| compound | space group | system | measured | method | remark | result |
|---|---|---|---|---|---|---|
| hexagonal Co11Lu3B4 | P6/mmm, No. 191 | - | a = 4.982, c = 9.867 Å (Ce3Co11B4 type, 298 K) | PBE | - | unit-cell parameter a 4.968 angstrom; unit-cell parameter c 9.720 angstrom |
| rocksalt titanium nitride | - | - | shear modulus = 173 GPa (Brillouin scattering), Young's modulus = 343 GPa, C11 = 625 GPa (cubic), C12 = 165 GPa (cubic) | LDA | - | density of states N(E) averaged over approximately E_F ± 0.2 eV 0.385 states/eV per atom; average Fermi velocity 7.602 10⁵ m/s; G_Hill 214.2 GPa; Young's modulus (Voigt–Reuss–Hill average) 526.9 GPa; c11 696.5 GPa; c12 140.2 GPa |
| tetragonal RuTiSr2O6 | P4/mmm, No. 123 | at a pressure of 1.5 GPa | - | r2SCAN | - | average volume per atom 12.0 Å³/atom |
| trigonal MoHfCN | P3m1, No. 156 | - | - | r2SCAN | doubtful | formation energy per atom -0.61 eV/atom |
| rhombohedral Sb4Ga3As7 | R3m, No. 160 | - | - | MACE-MPA-0 (machine-learned potential) | without LO-TO splitting | maximum zone-center phonon frequency (no LO-TO splitting) 256 cm-1 |
| Pb3ZnSe4 | P3m1 | - | - | PET-OMAD-S (machine-learned potential) | - | formation energy per atom -0.37 eV/atom |
| orthorhombic SnGeSeTe | Pmm2, No. 25 | - | - | PET-MAD-S 1.6 (machine-learned potential) | - | average volume per atom 28.9 Å³/atom |
| orthorhombic AuCsO | Cmcm, No. 63 | - | - | RPBE+D3 | doubtful | m_e* 1.29 m0 |
| cubic Cu2Ta | Fd-3m, No. 227 | - | - | PET-OMat-S (machine-learned potential) | - | formation energy per atom 0.12 eV/atom |
| tetragonal Al2Mo | I4_1/amd, No. 141 | at a pressure of 4 GPa | - | PBE | - | density of states N(E) averaged over approximately E_F ± 0.4 eV 0.764 states/eV per atom |
| rhombohedral BaB2ZrO6 | R-3, No. 148 | (0001)-plane biaxial strain: +2% | - | PBEsol | - | strain along the (0001) plane normal -2.851 % |
| MoTa3Co8 | P3m1 | - | - | PBE | - | density of states N(E) averaged over approximately E_F ± 0.4 eV 1.419 states/eV per atom |
| orthorhombic Ga6Mn2V3 | Pmmn, No. 59 | - | - | PBE | - | formation energy per atom -0.13 eV/atom |
| 4H-ZnS | P63mc | +1.5% biaxial strain in the (0001) plane | unstrained ZnS (4-layer polytype, P63mc): volume = 19.81 Å³/atom (diffraction) | Stillinger-Weber (force field) | - | average volume per atom 20.0 Å³/atom |
| Pb2ZrTiO6 | P4mm | -3% biaxial strain in the (001) plane | - | PBEsol | - | m_e* 0.84 m0 |
| In3BN4 | P3m1 | - | - | LDA | - | average volume per atom 13.0 Å³/atom |